First-principles data

## tetragonal Th<sub>2</sub>Sn (I4/mcm)
r²SCAN results
ΔE<sub>f</sub>: -0.52 eV/atom

## tetragonal Li<sub>5</sub>Ni<sub>2</sub>O<sub>2</sub>F<sub>5</sub> (I4/mmm)
PBE+U results
ΔE<sub>f</sub>: -2.61 eV/atom

## monoclinic Pt<sub>2</sub>Ru<sub>2</sub>GeSi<sub>3</sub> (Pm)
MACE-MPA-0 (machine-learned potential) results
ΔE<sub>f</sub>: -0.59 eV/atom

## FePt (Pm-3m)
PBEsol results
remark: not the ground state
ΔE<sub>f</sub>: -0.01 eV/atom
measured: FePt (P4/mmm): formation enthalpy -45.9 kJ/mol (give or take 0.02)